First-principles data

With PET-OMat-S (machine-learned potential), we obtain for Ag3Cd in P63/mmc (-1% uniaxial strain along [11-20]) a volume per atom of 19 Å³ per atom. In experiments on unstrained BaTiO3 (Pm-3m), the volume is 12.86 Å³/atom (diffraction). With PET-MAD-S 1.6 (machine-learned potential), we obtain for cubic BaTiO3 in Pm-3m (+0.75% biaxial strain in the (001) plane) a volume per atom of 13 Å³ per atom. Calculations on InCu2 in P-3m1 with DFT-PBE yield a volume per atom of 16 Å³ per atom. With SevenNet-l3i5 (machine-learned potential), we obtain for KNaVNbO6 in Pmmm a volume per atom of 12 Å³ per atom. Calculations on Ba2SrTi3O9 in P4mm (+1.5% biaxial strain in the (100) plane) with MACE-MPA-0 (machine-learned potential) yield a volume per atom of 13 Å³ per atom. Calculations on AlBN2 in P3m1 (-3% biaxial strain in the (0001) plane) with DFT-PBEsol yield a volume per atom of 8 Å³ per atom. With CHGNet 0.3.0 (machine-learned potential), we obtain for NaMgHBr2 in Pmmm (at 1.5 GPa) a volume per atom of 21 Å³ per atom. With SevenNet-0 (machine-learned potential), we obtain for SnSi2O6 in C2 a volume per atom of 15 Å³ per atom. Calculations on ordered Ge2.5Si0.5C in R3m (-1% biaxial strain in the (0001) plane) with DFT-PBEsol yield a volume per atom of 16 Å³ per atom. With MACE-MPA-0 (machine-learned potential), we obtain for shandite-type Rh3Pb2S2 (-2% biaxial strain in the (0001) plane) a volume per atom of 19 Å³ per atom. With CHGNet 0.3.0 (machine-learned potential), we obtain for ordered Si0.75Ge0.25O2 in R-3 a volume per atom of 8 Å³ per atom. In experiments on unstrained WSi2 (I4/mmm), the volume is 13.48 Å³/atom (diffraction). With DFT-PBE, we obtain for hexagonal WSi2 (-1.5% biaxial strain in the (0001) plane) a volume per atom of 13 Å³ per atom. Calculations on Co3NiSi8 in Cmmm with GFN1-xTB (tight binding) yield a volume per atom of 14 Å³ per atom. In the lab, LaGa2 (P6/mmm) shows a volume of 23.71 Å³/atom (diffraction). With PET-OMat-S (machine-learned potential), we obtain for LaGa2 in P6/mmm a volume per atom of 24 Å³ per atom. With DFT-PBEsol, we obtain for GeC2O6 in C222 a volume per atom of 10 Å³ per atom. Calculations on Nb3MoS8 in R3m with DFT (LDA) yield a volume per atom of 18 Å³ per atom.